formula	space group	case	theory	result	experimental value
Mo₃Rh₂Pt	P4/mmm	fixed V₃Rh₂Pt cell	OFR2	calculated band gap 0.00 eV	-
SO2	Fdd2	-	PET-OMAD-S (machine-learned potential)	frequency of the lowest Γ-point optical mode (negative values denote imaginary frequencies) 37.04 cm^-1	-
CuPbSeTe	Amm2	-	rVV10	average DOS within approximately ±0.4 eV of the Fermi level 0.478 states/eV per atom; maximum phonon frequency at Γ (simulation cell) 177.7 cm^-1	-
PtTe	R-3m	-0.8% biaxial strain parallel to (0001)	r2SCAN+D3(BJ)	lattice parameter along the a axis 3.924 angstrom; cell parameter along the c axis 20.42 angstrom; density 11.80 g/cm³; mean NN distance 2.591 angstrom; min. Pt–1NN distance 2.591 angstrom; maximum distance from Pt to its first-shell neighbors 2.719 angstrom	unstrained PtTe (R-3m): a = 3.958, c = 19.819 Å (295 K, powder X-ray diffraction)